Simulation summary

DFT-PBEsol gives TiWN2 (space group Pmm2) an atomic volume of 9.7 Å³/atom. PET-OMAD-S (machine-learned potential) predicts that orthorhombic MoPAs (space group #36) has an atomic volume of 15.5 Å³/atom. DFT-PBE gives TaVSe5 (space group I4mm) an atomic volume of 37.8 Å³/atom. PBE+D3(BJ) gives ZrBr (space group R-3m) (+2.4% biaxial strain in the (0001) plane) an atomic volume of 25.5 Å³/atom. Experiment gives unstrained ZrBr (R-3m) a volume of 24.86 Å³/atom (diffraction). DFT-PBE predicts that tetragonal InSc2YN4 (space group #139) (uniaxial strain ε = -1.5% along [110]) has an atomic volume of 12.7 Å³/atom. DFT-PBEsol gives cubic GaScLa2O6 (space group #225) an atomic volume of 12.2 Å³/atom. DFT-PBEsol gives tetragonal Mn5B2Si (space group #140) an atomic volume of 9.5 Å³/atom. SevenNet-l3i5 (machine-learned potential) predicts that orthorhombic zirconium disilicide (space group #63) has an atomic volume of 16.9 Å³/atom. In experiments on ZrSi2 (Cmcm), the volume is 16.79 Å³/atom (diffraction). AM05 gives LiPZr2O6 (space group P4/mmm) an atomic volume of 13.3 Å³/atom. GFN1-xTB (tight binding) gives trigonal WNbS2Se2 (space group #156) ((0001) in-plane biaxial strain of +1%) an atomic volume of 17.9 Å³/atom. DFT-PBE predicts that tetragonal Al3NiRu (space group #107) has an atomic volume of 13.4 Å³/atom. PW91 gives Sc2InAl2N5 (space group Imm2) (Imm2 order with 37% unlike pairs) an atomic volume of 10.7 Å³/atom. PW91 predicts that rhombohedral Pb2SSe (space group #166) ((0001) in-plane biaxial strain of +0.5%) has an atomic volume of 28.5 Å³/atom. SevenNet-0 (machine-learned potential) gives orthorhombic lanthanum orthoantimonate (space group #36) an atomic volume of 14.1 Å³/atom. AM05 gives cubic CoVSi (space group #216) (uniaxial strain ε = +3% along [001]) an atomic volume of 13.1 Å³/atom. Experimentally, unstrained CoVSi (Pnma) has a volume of 12.23 Å³/atom (293 K, diffraction). DFT-PBE predicts that rhombohedral SnCo4P10 (space group #160) has an atomic volume of 16.3 Å³/atom. DFT (LDA) predicts that stannite-type ZnCu2GeTe4 ((001) in-plane biaxial strain of +0.8%) has an atomic volume of 25.8 Å³/atom. PET-OMat-S (machine-learned potential) gives monoclinic MnCr3Te4 (space group #10) an atomic volume of 23.2 Å³/atom. DFT-PBE predicts that monoclinic Sn2GeSi3N8 (space group #6) has an atomic volume of 12.9 Å³/atom. MACE-MPA-0 (machine-learned potential) predicts that Pt2PdNiSi4 (space group Pm) (+0.75% biaxial strain in the (001) plane) has an atomic volume of 14.4 Å³/atom. MACE-MPA-0 (machine-learned potential) predicts that monoclinic VMnO4 (space group #14) ((010) in-plane biaxial strain of +0.8%) has an atomic volume of 10.8 Å³/atom. DFT (LDA) gives orthorhombic cadmium(II) sulfate (space group #63) an atomic volume of 11.7 Å³/atom. When CdSO4 (Pmn21) is measured, the volume is 12.12 Å³/atom (diffraction). DFT-PBE gives trigonal Sn3SiGe4 (space group #156) (uniaxial strain ε = +1% along [0001]) an atomic volume of 28.0 Å³/atom. DFT-PBEsol predicts that monoclinic SnCuIn2 (space group #12) (pressurized to 1.5 GPa) has an atomic volume of 21.3 Å³/atom. DFT-PBEsol gives Sc2CH2 (space group I-4m2) an atomic volume of 16.7 Å³/atom. PET-OMAD-S (machine-learned potential) gives tetragonal YAgCs2F6 (space group #139) an atomic volume of 19.2 Å³/atom. DFT-PBE predicts that orthorhombic SnHfO4 (space group #65) ((001) in-plane biaxial strain of +2%) has an atomic volume of 13.0 Å³/atom. GFN1-xTB (tight binding) gives monoclinic Ga3InO6 (space group #8) ((010) in-plane biaxial strain of +1.5%) an atomic volume of 12.1 Å³/atom. DFT-PBE gives monoclinic Hf2Si2SO7 (space group #8) an atomic volume of 12.6 Å³/atom. PBE+D3 predicts that LiC (space group Immm) has an atomic volume of 11.4 Å³/atom. Measurements on it find a volume of 11.99 Å³/atom (diffraction). GFN1-xTB (tight binding) predicts that rhombohedral Al7P4As3 (space group #160) has an atomic volume of 21.5 Å³/atom. r2SCAN+rVV10 gives monoclinic InSc6N7 (space group #12) an atomic volume of 11.5 Å³/atom.